{"formula": "Hf2TiV3In2C2", "sg": "Fmmm", "xc": "r²SCAN+SOC", "remark": "doubtful: the cell and its end members may not have kept one structure", "energy of mixing ΔE_mix (reference states: HfTi2InC and HfV2InC, both in space group P4/mmm) [meV atom⁻¹]": -3.122}
{"formula": "HgAsP", "sg": "R3m, rhombohedral", "xc": "r2SCAN meta-GGA", "remark": "doubtful", "electron effective mass m* [m_e]": 0.25}
{"formula": "HfPd2Cu", "sg": "I4/mmm", "xc": "HSE06 hybrid DFT", "cell volume per atom [Å³ per atom]": 15.4}
{"formula": "Ga2O3", "sg": "Pbcn", "case": "-2% uniaxial strain along [001]", "xc": "r2SCAN meta-GGA", "cell volume per atom [Å³ per atom]": 9.3, "lab value": "unstrained Ga2O3 (C2/m): volume 10.44 Å³/atom (273 K, diffraction)"}
{"formula": "Zn5S2SeTe2", "sg": "R3m, rhombohedral", "case": "+1% [1-100] uniaxial strain", "xc": "Stillinger-Weber (force field)", "remark": "without LO-TO splitting", "highest optical phonon frequency at Γ [cm^-1]": 439}
{"formula": "wurtzite GaP", "sg": "P63mc", "case": "+0.5% biaxial strain in the (11-20) plane", "xc": "HSE06 hybrid DFT", "calculated minimum direct energy gap [eV]": 2.187, "lab value": "GaP (P63mc): band gap 2.19 eV (nanostructure, film, 10 K, photoluminescence excitation)"}
{"formula": "TiPdNiAl", "sg": "F-43m, cubic", "xc": "OFR2", "cell volume per atom [Å³ per atom]": 13.7}
{"formula": "TiTaNb2W4", "sg": "C2/m", "xc": "GGA-PBEsol", "near-Fermi-level density of states (DOS, window half-width ≈ 0.2 eV) [states/eV per atom]": 0.975, "modulus of rigidity (Hill average) [GPa]": 69.02, "Young's modulus (Voigt–Reuss–Hill average) [GPa]": 189.1, "Hill-averaged Poisson ratio": 0.370, "polycrystalline longitudinal elastic wave velocity v_l [km s⁻¹]": 4.765, "transverse elastic wave velocity in the polycrystal [km s⁻¹]": 2.167}